DFT results

Q: What does rev-vdW-DF2 give for Hf1 Se6 Sn2 in #148?
A: The cell volume per atom is 26.2 Å^3/atom.

Q: What does MS0 give for La2Zr2O7 pyrochlore (at 6 gigapascals)?
A: The cell volume per atom is 13.9 Å^3/atom.
In the lab, La2Zr2O7 (Fd-3m) at ambient pressure shows a volume of 14.35 Å³/atom (diffraction).

Task: estimate the PET-MAD-S 1.6 (machine-learned potential) result for Ga3Al2As5 in I-4m2.
Answer: cell volume per atom 22.9 Å^3/atom

Q: What does rVV10 give for alpha-Bi2SeO5 in #39?
A: The cell volume per atom is 16.4 Å^3/atom.
In the lab, it shows a volume of 15.91 Å³/atom (293 K, diffraction).

Task: estimate the r2SCAN+D3(BJ) result for ordered SnSSe0.25Te0.75 in #156 (ε_biax = +2% in the (0001) plane).
Answer: cell volume per atom 27.4 Å^3/atom

Q: What does r2SCAN give for Fe1 Si2 Zr2 in #12 (-1.5% uniaxial deformation along [001])?
A: The cell volume per atom is 15.9 Å^3/atom.

Task: estimate the MS2 result for ordered Sc0.6In0.2Al0.2N in #160.
Answer: cell volume per atom 11.0 Å^3/atom

Q: What does SG4 give for Ba1 Si2 in #212 (ε_biax = +1.2% in the (001) plane)?
A: The cell volume per atom is 24.7 Å^3/atom.
Experimentally, unstrained Ba1 Si2 (P-3m1) has a volume of 25.20 Å³/atom (diffraction).